First-principles data

We ran PET-OMAD-S (machine-learned potential) on LaPdGa (P-6m2, no. 187) (remark: doubtful: it relaxed to a cell whose proportions differ from the given one's by over 8%) and found that its G_Hill is 12.94 GPa, its polycrystalline Young's modulus (Hill) is 36.67 GPa, its C11 is 119.2 GPa, its C12 is 105.0 GPa, its C13 is 54.17 GPa and its C33 is 68.81 GPa. When Fe3Si (Fm-3m, no. 225) (-4.5% uniaxial strain along [111]) is calculated with r²SCAN (remark: doubtful), the mean atomic volume is 10.8 Å3/atom. As measured, unstrained Fe3Si (Fm-3m) has a volume of 11.34 Å³/atom (diffraction). We ran r²SCAN on Ag2SiSeTe2 (Cmc21, no. 36) (+1.6% biaxial strain in the (100) plane) and found that its a-axis length is 12.89 Å, its lattice parameter b is 7.625 Å, its unit-cell parameter c is 7.017 Å, its mass density is 5.566 g cm⁻³, its average distance from each atom to its closest neighbor is 2.521 Å and its minimum first-shell coordination distance d_min of Si is 2.366 Å. When Co2Ga2Se5 (P-3m1, no. 164) (at 3 GPa) is calculated with LDA, the degree of spin polarisation around EF is -19.51 % and the maximum site-projected spin moment is 0.495 Bohr magnetons. When ordered Ti2Sn0.5Si0.5N (P-6m2, no. 187) is calculated with HSE06, the C33 is 327.8 GPa, the C44 is 123.8 GPa, the VRH Poisson's ratio is 0.287, the vL (polycrystal) is 7.236 km/s, the aggregate shear-wave velocity VS is 3.953 km/s and the Debye temperature from elastic constants is 557.4 K. When RaSrCaFeS6 (F-43m) is calculated with PBEsol, the wavenumber of the lowest-lying optical phonon at the Brillouin zone centre (negative if imaginary) is -68.18 cm-1. We ran r²SCAN on Ge3Si (P21/m) (+2% biaxial strain in the (001) plane, other dimensions held) and found that its ΔE vs. the undeformed cell is 10.28 meV per atom and its average in-plane normal stress (+ tensile, − compressive) is 3.740 GPa. When PtPdTe3Se (P3m1, no. 156) is calculated with LDA, the mean atomic volume is 22.7 Å3/atom. When C8H18N2O4 (C2/m) is calculated with HISS, the computed minimum direct band gap is 7.783 eV. When C2Cl6Se (P21/m, no. 11) (at 3 GPa) is calculated with rev-vdW-DF2, the me* is 1.29 mₑ. When Ta7Pt6 (R-3m, no. 166) (-0.5% uniaxial strain along [11-20]) is calculated with r²SCAN, the computed bandgap is 0.00 eV. We ran PBEsol on CsCuSe (P63/mmc, no. 194) (on the lattice of TlCuSe) (remark: doubtful) and found that its VRH Poisson's ratio is 0.316. When InAl4N2P3 (R3m) (+1% biaxial strain in the (0001) plane) is calculated with HSE06, the computed bandgap is 0.68 eV. We ran BEEF-vdW on SnMoSSe3 (Pm) and found that its mean atomic volume is 25.9 Å3/atom. We ran LDA on U2CoPtSn (Pmc21, no. 26) and found that its N(E) within ~0.2 eV of EF is 2.127 states/eV per atom, its degree of spin polarisation around EF is 62.93 % and its maximum site-projected spin moment is 1.408 Bohr magnetons. When Pt2Ag5Au5 (Pmmm, no. 47) is calculated with r²SCAN, the mean atomic volume is 17.0 Å3/atom. We ran r²SCAN on TiSn3S6Se2 (C2, no. 5) and found that its directionally averaged hole effective mass (harmonic mean) is 0.606 mₑ. We ran PET-OMat-S (machine-learned potential) on NdPt2Zn3 (P6/mmm, no. 191) (remark: without LO-TO splitting) and found that its maximum zone-center phonon frequency (no LO-TO splitting) is 225 cm-1. We ran HSE06 on CaLiSb2 (I4/mmm, no. 139) and found that its N(E) within ~0.2 eV of EF is 0.407 states/eV per atom. When Ag2O (R-3m, no. 166) is calculated with r2SCAN+D3(BJ), the mean atomic volume is 14.0 Å3/atom. Measurements on Ag2O (Pn-3m) find a volume of 17.50 Å³/atom (diffraction). When Gd2S3-type Y2O3 (Pnma, no. 62) (-0.8% biaxial strain in the (001) plane) is calculated with PBEsol, the ΔE vs. the undeformed cell is 1.667 meV per atom and the average in-plane normal stress (+ tensile, − compressive) is -2.526 GPa. We ran PBEsol on Zr4N3 (R3m, no. 160) (+0.8% biaxial strain in the (0001) plane) and found that its mean atomic volume is 13.7 Å3/atom. When GaY2N3 (Amm2, no. 38) is calculated with PET-MAD-S 1.6 (machine-learned potential), the formation energy is -1.24 eV atom⁻¹. We ran r²SCAN on Na4Co7O16 (P21, no. 4) and found that its mass density is 4.343 g cm⁻³, its average distance from each atom to its closest neighbor is 1.864 Å, its a-axis length is 8.240 Å, its lattice parameter b is 8.413 Å, its unit-cell parameter c is 8.389 Å and its interaxial angle β in the conventional cell is 91.02 °. When HgZn2Te3 (Cc) is calculated with PET-OMat-S (machine-learned potential), the bulk elastic modulus is 39 GPa. We ran vdW-DF-cx on Rh4CuZnGa2 (P4/mmm, no. 123) (remark: doubtful: it includes the strain energy of another functional's geometry) and found that its formation energy is -0.48 eV atom⁻¹. We ran MACE-MPA-0 (machine-learned potential) on Ti3Ni13 (P-6m2, no. 187) and found that its G_Hill is 80.81 GPa, its polycrystalline Young's modulus (Hill) is 211.4 GPa, its C11 is 303.5 GPa, its C12 is 141.8 GPa, its C13 is 106.7 GPa and its C33 is 331.8 GPa. We ran PET-OMat-S (machine-learned potential) on FeCo6Pt7 (C2/m, no. 12) (+1% biaxial strain in the (001) plane) and found that its mean atomic volume is 13.7 Å3/atom. We ran PET-OMat-S (machine-learned potential) on ZrHf2N (P4/nmm) and found that its wavenumber of the lowest-lying optical phonon at the Brillouin zone centre (negative if imaginary) is 62.81 cm-1. We ran r²SCAN on Mg3Cu2Cd2P4 (P-3m1) and found that its N(E) within ~0.4 eV of EF is 0.060 states/eV per atom. When Zr2Sn (P63/mmc, no. 194) (on the lattice of Ti2Sn) is calculated with r²SCAN, the C44 is 80.95 GPa, the VRH Poisson's ratio is 0.310, the vL (polycrystal) is 6.325 km/s, the aggregate shear-wave velocity VS is 3.321 km/s and the Debye temperature from elastic constants is 420.8 K. When AgYS2O8 (C2/m, no. 12) is calculated with PBEsol, the mean atomic volume is 15.6 Å3/atom.